Calculated properties

DFT-PBEsol gives SiO2 [P6422] an a-axis length of 5.086 angstrom, a lattice constant c of 5.566 angstrom, a crystal density of 2.400 g/cc and a mean nearest-neighbour distance of 1.617 angstrom. Experiment gives it a = 4.999, c = 5.457 Å (high quartz) and a density of 2533 kg/m³ (β-quartz, high-temperature phase). PBE+U predicts that Gd2Ir3Al9 [Cmcm] has an a-axis length of 13.08 angstrom, a b of 7.626 angstrom and a lattice constant c of 9.528 angstrom. DFT-PBE gives Fe2Co2Pd3Ni [No. 10] (+1.6% biaxial strain in the (001) plane) an a-axis length of 4.660 angstrom, a b of 2.687 angstrom, a lattice constant c of 8.640 angstrom, a crystal density of 9.477 g/cc, a mean nearest-neighbour distance of 2.584 angstrom and a shortest bond length from Co to its first coordination sphere of 2.547 angstrom. DFT-PBEsol gives cubic GeSe (at 1 GPa) an a-axis length of 5.527 angstrom, a crystal density of 5.965 g/cc, a mean nearest-neighbour distance of 2.763 angstrom, a shortest bond length from Ge to its first coordination sphere of 2.763 angstrom, a d_max from Ge to its first coordination shell of 2.763 angstrom and a volume strain εV of -1.425 %. When GeSe (high-temperature cubic B1, Fm-3m) at ambient pressure is measured, a = 5.73 Å. When GeSe (orthorhombic, Pnma) at ambient pressure is measured, the density is 5.6 g/cm³ (298 K). DFT-r2SCAN gives VCoNiSi3 [R3m] an a-axis length of 3.782 angstrom, a lattice constant c of 37.63 angstrom, a crystal density of 5.406 g/cc, a mean nearest-neighbour distance of 2.316 angstrom, a shortest bond length from V to its first coordination sphere of 2.307 angstrom and a d_max from V to its first coordination shell of 2.692 angstrom. DFT-PBE predicts that Mn6Ni16P7 [No. 225] has an a-axis length of 10.96 angstrom. In the lab, Mn6Ni16P7 (Fm-3m) shows a = 11.031 Å (diffraction). DFT (LDA) predicts that HfZr6CN6 [Cm] has an a-axis length of 10.16 angstrom, a b of 4.533 angstrom, a lattice constant c of 7.180 angstrom, a crystal density of 8.339 g/cc, a mean nearest-neighbour distance of 2.251 angstrom and a lattice parameter β (conventional cell) of 98.14 °. PBE+U predicts that Sr5Fe2Cr3O14 [No. 164] has an a-axis length of 5.676 angstrom and a lattice constant c of 11.76 angstrom. DFT-PBE predicts that a two-dimensional structure of ordered YCI0.5Br0.5 (-1% uniaxial strain along a shortest lattice vector) has an a-axis length of 3.807 angstrom, a b of 7.174 angstrom, a mean nearest-neighbour distance of 2.218 angstrom, a distance between the outermost atomic planes of 6.830 angstrom, a shortest bond length from Br to its first coordination sphere of 2.895 angstrom and a d_max from Br to its first coordination shell of 3.093 angstrom. DFT-PBE gives Li3AlAs2Mo2O14 [No. 2] (-1.2% uniaxial strain along [001]) an a-axis length of 5.261 angstrom, a b of 5.499 angstrom, a lattice constant c of 9.474 angstrom, a crystal density of 4.020 g/cc, a mean nearest-neighbour distance of 1.800 angstrom and a shortest bond length from Li to its first coordination sphere of 2.056 angstrom. When Li3AlAs2Mo2O14 (P-1) is measured, a = 5.213, b = 5.426, c = 9.474 Å (single crystal, 298 K, single-crystal X-ray diffraction, on the paper's own axes). DFT-PBE gives L10 AuCu [P4/mmm] (at 1.5 GPa) an a-axis length of 2.867 angstrom, a lattice constant c of 3.613 angstrom, a crystal density of 14.57 g/cc, a mean nearest-neighbour distance of 2.715 angstrom, a shortest bond length from Au to its first coordination sphere of 2.715 angstrom and a d_max from Au to its first coordination shell of 2.867 angstrom. Experimentally, AuCu (tetra-auricupride, P4/mmm) at ambient pressure has a density of 15.03 g/cm³. Experimentally, AuCu (P4/mmm) at ambient pressure has a = 2.8, c = 3.67 Å (diffraction). PBE+D3(BJ) predicts that NaBH8O7 [No. 2] (-2% biaxial strain in the (001) plane) has an a-axis length of 6.482 angstrom, a b of 6.842 angstrom, a lattice constant c of 7.331 angstrom, a crystal density of 1.840 g/cc, a mean nearest-neighbour distance of 1.152 angstrom and a shortest bond length from H to its first coordination sphere of 0.978 angstrom. In the lab, NaBH8O7 (P-1) shows a = 6.837 Å (single crystal, single-crystal X-ray diffraction, on the paper's own axes). In the lab, unstrained NaBH8O7 (P-1) shows a density of 1.7 g/cm³. rev-vdW-DF2 gives FeVN2Cl2 [P-6m2] (-1% uniaxial strain along [1-100]) an a-axis length of 3.152 angstrom, a lattice constant c of 10.55 angstrom, a crystal density of 3.736 g/cc, a mean nearest-neighbour distance of 2.042 angstrom, a shortest bond length from Fe to its first coordination sphere of 2.409 angstrom and a d_max from Fe to its first coordination shell of 2.415 angstrom. DFT-r2SCAN gives Si3Ge2Sn [No. 156] (+0.5% biaxial strain in the (0001) plane) an a-axis length of 4.052 angstrom, a lattice constant c of 9.870 angstrom, a crystal density of 4.120 g/cc, a mean nearest-neighbour distance of 2.413 angstrom, a shortest bond length from Si to its first coordination sphere of 2.339 angstrom and a d_max from Si to its first coordination shell of 2.530 angstrom. DFT-PBEsol predicts that EuIn2As2 [P63/mmc] (-1% uniaxial strain along [1-100]) has an a-axis length of 4.182 angstrom, a lattice constant c of 17.57 angstrom, a crystal density of 6.593 g/cc, a mean nearest-neighbour distance of 2.759 angstrom, a shortest bond length from As to its first coordination sphere of 2.694 angstrom and a d_max from As to its first coordination shell of 3.028 angstrom. Measurements on unstrained EuIn2As2 (P63/mmc) find a = 4.207, c = 17.889 Å (single crystal, single-crystal X-ray diffraction). Measurements on unstrained EuIn2As2 (hexagonal, P63/mmc) find a density of 6.438 g/cm³ (single crystal, 90 K, calculated from X-ray cell). DFT-PBEsol gives ordered Cd0.5Zn0.5Se0.5Te0.5 [No. 160] an a-axis length of 4.300 angstrom, a lattice constant c of 21.02 angstrom, a crystal density of 5.688 g/cc, a mean nearest-neighbour distance of 2.537 angstrom, a shortest bond length from Cd to its first coordination sphere of 2.640 angstrom and a d_max from Cd to its first coordination shell of 2.803 angstrom.